Stillinger-Weber (force field) predicts that CdHgSeTe (P3m1) (remark: without LO-TO splitting) has a highest optical phonon frequency at Γ of 241 cm-1.
LDA gives tetragonal lead bismuth tin oxide PbBi2SnO6 (P4/mmm) a density of states within about 0.2 eV of the Fermi energy of 0.168 states/eV per atom.
PBE gives a 2D sheet of tungsten(IV) sulfide a CBM depth below vacuum of 3.73 eV.
PBEsol predicts that monoclinic tantalum molybdenum carbide Ta5MoC6 (C2/m) has a d_min(Mo–first shell) of 2.210 Å and a d_max from Mo to its first coordination shell of 2.215 Å.
LDA+U predicts that rhombohedral trimanganese tellurate (R-3) (remark: not the ground state) has a largest on-site spin moment of 4.501 Bohr magnetons.
AM05 predicts that trigonal tungsten molybdenum nitride WMo2N3 (P-3m1) has a calculated VBM–CBM gap of 0.00 eV.
PBE gives a 2D sheet of cobalt niobium sulfide CoNbS4 (+1% uniaxial strain along the shortest lattice vector) a VBM depth below vacuum of 5.27 eV.
r²SCAN predicts that orthorhombic AgAlSTe (Pmm2) has a cell volume per atom of 25.5 Å³/atom.
Experimentally, unstrained AgGaO2 (Pna21) has a volume of 13.59 Å³/atom (293 K, diffraction). PBE gives 2H-AgGaO2 (P63/mmc) (-3.6% biaxial strain in the (0001) plane) a cell volume per atom of 11.8 Å³/atom.
PBEsol gives C15 LuFe2 (Fd-3m) (no spin) (remark: doubtful: it includes the strain energy of another functional's geometry) an energy relative to the ferromagnetically initialized state of 176.0 meV per Fe atom.
When Bi2Se3 (R-3m) is measured, the volume is 28.38 Å³/atom (diffraction). LDA predicts that rhombohedral bismuth triselenide (R-3m) has a cell volume per atom of 27.3 Å³/atom.
Experiment gives unstrained InN (P63mc) a volume of 15.39 Å³/atom (diffraction). GFN1-xTB (tight binding) predicts that w-indium mononitride (+1% isotropic strain within the (0001) plane) has a cell volume per atom of 17.6 Å³/atom.